DFT results

[vdW-DF-cx] Al3AuRh2Zr3 (#189): V/N = 17.6 Å³/atom
[DFT (PBEsol)] ordered Mg0.5Hg0.5O (#166): C13 = 57.43 GPa, C33 = 412.2 GPa, C44 = 5.17 GPa, polycrystalline Poisson's ratio ν (Hill average) = 0.370
[HSE12] ordered MoSi0.5Ge0.5 (#65): electronic density of states near the Fermi level (within about 0.2 eV) = 0.603 states/eV per atom, avg. Fermi velocity v_F = 7.011 10⁵ m/s
[r2SCAN meta-GGA] Al4ScP3Se3 (#25): crystallographic density D_x = 3.057 g/cc, mean NN distance = 2.384 Å, a = 3.900 Å, b = 11.83 Å, c lattice constant = 5.682 Å, mean distance between the scandium site and the 4 closest atoms = 2.556 Å
[DFT (PBEsol)] AlAgMgCaS4 (#82): m_h* (harmonic average over directions) = 1.930 m_e, modulus of rigidity (Hill average) = 11.87 GPa, isotropic Young's modulus in the Voigt–Reuss–Hill (VRH) scheme = 33.33 GPa, highest Γ-point phonon frequency of the simulation cell = 419.9 cm^-1, energy relative to the composition-weighted average of Mg2AgAlS4 and Ca2AgAlS4 in their I-42m forms = -2.832 meV per atom, polycrystalline Poisson's ratio ν (Hill average) = 0.404
[GLLB-SC] Be2Zn2STe3 (Pmm2): calculated minimum direct band gap = 2.634 eV
[DFT (PBEsol)] MoBa3O6 (#12): S-wave velocity of the polycrystalline material = 1.902 km/s, θ_D from the mean sound velocity = 251.9 K
[r²SCAN+SOC] silver aluminum selenide (#115), under biaxial strain of -0.75% in the (001) plane: V/N = 24.4 Å³/atom [experimental value: unstrained AgAlSe2 (I-42d): volume 23.83 Å³/atom (diffraction)]
[r2SCAN meta-GGA] Cs3BS2O (#6): mean O NN distance = 1.327 Å, mean S NN distance = 1.889 Å
[r2SCAN meta-GGA] Ta2WO8 (Cm), +2.25% biaxial strain in the (001) plane: lowest Γ-point phonon frequency excluding acoustic modes (imaginary reported as negative) = -310.2 cm^-1
[DFT (PBEsol)] SnInAg (#38): bulk modulus = 63 GPa
[DFT-LDA] SnScAg2 (#123): V/N = 18.6 Å³/atom
[DFT (PBEsol)] Ca2CN2O (#166): V/N = 13.7 Å³/atom
[DFT (PBEsol)] ScNa2BO4 (#82): V/N = 11.8 Å³/atom
[DFT (PBEsol)] RuBaAs (#129), +2% biaxial strain in (001), no Poisson relaxation: electronic density of states near the Fermi level (within about 0.2 eV) = 0.713 states/eV per atom, elastic strain energy = 9.216 meV per atom, mean in-plane stress (negative in compression) = 2.602 GPa
[DFT (PBEsol)] CuGeP2 (#122), under biaxial strain of +2% in the (001) plane: calculated energy gap = 0.00 eV